Compound & Symmetry & System & Theory & Remark & Result & experiment \\
\hline
EuCd2Sb2 & P-3m1, trigonal & at p = 6 GPa & PBE & - & largest spin moment on one atom 6.802 μB & - \\
WMoS2Se2 & P-6m2, hexagonal & - & HSE06@PBE & - & calculated band gap 1.27 eV & WMoS2Se2 (alloy, P63/mmc): optical gap 1.74 eV (nanostructure, UV-Vis absorbance) \\
Zr2GeSn & P3m1, trigonal & - & PBE & - & formation energy -0.03 eV per atom & - \\
Al2NCl & - & isolated sheet & HSE06+D3(BJ) & - & electron affinity 2.56 eV & - \\
ZrTiV2N4 & P2/m, monoclinic & +2.4% (001) biaxial strain & r²SCAN & doubtful & density of states within about 0.2 eV of the Fermi level 0.562 states/eV per atom; energy relative to the unstrained cell 17.51 meV/atom; mean in-plane stress, positive in tension 11.96 GPa & - \\
SnGe3 & P63mc & -1.5% uniaxial strain along [0001] & SCAN & - & density of states within about 0.2 eV of the Fermi level 0.041 states/eV per atom & - \\
GeSi4 & R3m & -1% biaxial strain in the (10-10) plane & mBJ & doubtful: the run may have ended in a false, metastable or unconverged electronic or spin state & hole mass (harmonic mean over directions) 0.244 m_e & - \\
AuCuSn2 & R3 & -1% biaxial strain in the (0001) plane & r²SCAN & - & density of states within about 0.4 eV of the Fermi level 0.326 states/eV per atom; energy relative to the unstrained cell 2.560 meV/atom; mean in-plane stress, positive in tension -1.754 GPa & - \\
Sr2AlBiO6 & P4/mmm, tetragonal & - & MACE-MPA-0 (machine-learned potential) & - & formation energy -2.32 eV per atom & - \\
LaCuNCl & R3m & at 1.5 GPa & PBE+D3 & - & calculated band gap 2.14 eV & - \\
D022 VAl3 & - & +2.4% (001) biaxial strain & PET-MAD-S 1.6 (machine-learned potential) & - & lowest optical phonon at the zone centre (negative if imaginary) 245.3 cm⁻¹ & - \\
CdCr2P2O10 & Fddd, orthorhombic & - & PBE+U & - & magnetic moment 0.27 μB per atom & - \\
HfTiSi4 & F222, orthorhombic & -1% [001] uniaxial strain & PBE & - & longest distance from Si to its first shell of neighbours 3.294 Å; mean transverse strain 0.160 % & - \\
GaAl3O6 & R32, rhombohedral & - & PBEsol & - & density 4.622 g/cm³; mean distance to the nearest neighbour 1.880 Å; lattice constant a 4.835 Å; lattice constant c 26.27 Å & - \\
LiOsSi2O6 & Fm-3m, cubic & - & r²SCAN & - & formation energy -0.67 eV per atom & - \\
ZrTi3Si8 & Amm2, orthorhombic & -0.75% [100] uniaxial strain & r²SCAN & - & longest distance from Si to its first shell of neighbours 3.157 Å; mean transverse strain 0.195 % & - \\
Nb3MoCN3 & Pmm2 & - & PBE & - & volume 10.8 Å³ per atom & - \\
ZrS2 & - & isolated sheet, uniaxial strain εxx = +0.75%, x ∥ shortest lattice vector & LDA & - & lowest optical phonon at the zone centre (negative if imaginary) 160.3 cm⁻¹ & - \\
ZrCo6Ge3Si3 & P-6m2, hexagonal & +2% (0001) biaxial strain & SevenNet-l3i5 (machine-learned potential) & - & volume 13.0 Å³ per atom & - \\
cubic PdS2 & - & - & MACE-MPA-0 (machine-learned potential) & doubtful: the cell is unstable against strain in DFT & longitudinal speed of sound in a polycrystal 4.087 km/s; transverse speed of sound in a polycrystal 1.817 km/s; elastic Debye temperature 235.8 K & - \\
CsOs2O6 & Fd-3m, cubic & -1.5% (001) biaxial strain & PET-OMAD-S (machine-learned potential) & - & energy relative to the unstrained cell 5.280 meV/atom; mean in-plane stress, positive in tension -3.962 GPa & - \\
Cd2ZnCl6 & C2/m, monoclinic & (010) plane strained biaxially by +1.6%, remaining dimensions unchanged & LDA & - & calculated band gap 3.56 eV & - \\
SnGeSi2O8 & P1 & -2.4% biaxial strain in the (001) plane & PBEsol & - & longest distance from O to its first shell of neighbours 1.971 Å; strain normal to the (001) plane 0.599 % & - \\
PbHgS2 & P3m1, trigonal & - & r²SCAN & - & hole mass (harmonic mean over directions) 0.722 m_e & - \\